DFT results

HSEsol gives Cu8CdBe15Ga8Te32 in P-4 a magnetic moment per atom of 0.00 μB/atom. a hydrogen-like model (on r²SCAN+rVV10's band mass) predicts that interstitial Cl in In4Te3 in Pnnm (remark: a hydrogen-like estimate) has a donor CTL below the CB minimum of 0.00 eV and a depth ΔE of the deepest defect level from the closer of Ec and Ev of 0.00 eV. r²SCAN gives Hf4GaC2(1 3 0) in Cmcm an E_vac − EF of 3.91 eV. r²SCAN gives Sn7VO16(1 1 0) in Immm (remark: may be polar) a γ_surf of 1.38 J m-2. r²SCAN predicts that Zr5As2Te4 in R-3m has a magnetic moment per atom of 0.00 μB/atom. r²SCAN gives YAl7V24O72 in P-1 a mean atomic volume of 14.8 Å³/atom. optB86b-vdW predicts that (NO2)7Sb8(PO2)F48 in Immm has a formation enthalpy of -1.72 eV atom⁻¹. RPBE gives YNi4Zn8(1 0 0) in I4/mmm a DFT-RPBE adsorption energy E_ads of H of -0.27 eV, a CO adsorption energy using the revised PBE functional of Hammer, Hansen and Nørskov of -1.166 eV and a RPBE ΔΔE_ads (H − CO) of 0.90 eV. r²SCAN gives GdAg3Se3(0001) in R-3 a VBM depth below vacuum of 5.68 eV. r²SCAN predicts that CuAs in P6_3/mmc has a lowest antisite pair formation energy of 1.14 eV. HSE06 gives Sn7SiO16 in Immm a calculated SOC-corrected band gap of 3.00 eV. HSE06 predicts that CsYHgSe3 in Cmcm has a calculated bandgap energy of 2.36 eV. Experiment gives it a band gap of 2.54 eV (single crystal, (001) face, single-crystal optical absorption). HSE06 gives Cu2MgSnSe4 in I-42m a calculated Eg^dir of 1.04 eV and a ρ_calc of 5.01 g/cm3. In the lab, it shows a density of 5.188 g/cm³ (tetragonal, polycrystal, directly measured). r²SCAN+rVV10 gives the (010) surface of Cd5SeS4 in Cmc21 a γ_surf of 0.51 J m-2. r²SCAN predicts that TiFeSb in F-43m has a shear modulus of 65 GPa and a Young's modulus of 160 GPa. r²SCAN+U predicts that CoSnF6 in R-3 has a magnetic moment per atom of 0.00 μB/atom.